First-principles data

[MACE-MPA-0 (machine-learned potential)] orthorhombic CdZn5Te6 in C222: bulk modulus = 52 GPa
[SevenNet-l3i5 (machine-learned potential)] rhombohedral ZrHf3N4 in R-3m: bulk modulus = 257 GPa
[GFN1-xTB (tight binding)] hexagonal SnGe in P63mc: bulk modulus = 65 GPa
[EAM (force field)] orthorhombic FePtNi2 in Pmmm: bulk modulus = 188 GPa
[PET-OMAD-S (machine-learned potential)] W in Im-3m: bulk modulus = 295 GPa [experimental value: bulk modulus 310.6 GPa (single crystal, 298 K, ultrasonic pulse superposition)]
[r²SCAN] trigonal In2GaP2Sb in P3m1: bulk modulus = 63 GPa
[MACE-MPA-0 (machine-learned potential)] tetragonal ZrMoN2 in P4/mmm: bulk modulus = 283 GPa
[PET-OMAD-S (machine-learned potential)] tetragonal In5N2P2As in I-4m2: bulk modulus = 82 GPa
[PET-MAD-S 1.6 (machine-learned potential)] cubic B4PN3 in P-43m: bulk modulus = 271 GPa
[PBE] monoclinic GeHf2O6 in C2: bulk modulus = 9 GPa
[SevenNet-0 (machine-learned potential)] rhombohedral Al4P3As in R-3m: bulk modulus = 114 GPa
[PET-OMat-S (machine-learned potential)] monoclinic RhPt2Pd2Au3 in P2/m: bulk modulus = 176 GPa
[PET-OMat-S (machine-learned potential)] Cu3Ni in Pm-3m: bulk modulus = 157 GPa
[GFN1-xTB (tight binding)] c-titanium disulfide: bulk modulus = 30 GPa [experimental value: TiS2 (P-3m1): bulk modulus 45.9 GPa (by x-ray diffraction under pressure)]
[PET-OMat-S (machine-learned potential)] tetragonal Fe6GeSi in P4/mmm: bulk modulus = 164 GPa
[SevenNet-l3i5 (machine-learned potential)] tetragonal Ba3ZnP2O in P4/mmm: bulk modulus = 38 GPa